orthorhombic CaO3Ti by DFT-r2SCAN → volume 11.2 Å^3/atom [measured: volume = 11.17 Å³/atom (diffraction)]
Rb2MgCl2I2 in I4/mmm, (100) surface, 12.7 Å film by DFT-r2SCAN → electron affinity χ 1.68 eV